## rock-salt GeS [Fm-3m]
SCAN results
average volume per atom: 19.6 Å³/atom
lab value: GeS (Pnma): volume 20.48 Å³/atom (diffraction)